| Compound | Symmetry | experiment | Functional | Computed E_gap [eV] |
|---|---|---|---|---|
| Th5N6F2 | R-3m | - | DFT-HSE06 | 2.74 |
| triclinic CaGe2O5 | - | - | DFT-HSE06 | 5.28 |
| MgSc2O4 | P4122 | - | HSEsol | 6.19 |
| α-LiFeO2-type lithium indium oxide | - | optical gap 4.0 eV (from a Tauc plot, at an unstated temperature, by diffuse reflectance, on a powder) | DFT-HSE06 | 3.40 |
| Li4MoO5 | P-1 | - | r2SCAN+U | 3.21 |
| O3Sr2 | I4_1/amd | - | DFT-HSE06 | 4.72 |
| H9Pd3Y2 | P6/mmm | - | DFT-r2SCAN | 0.00 |
| V6MoSe14 | P63/m | - | DFT-HSE06 | 0.85 |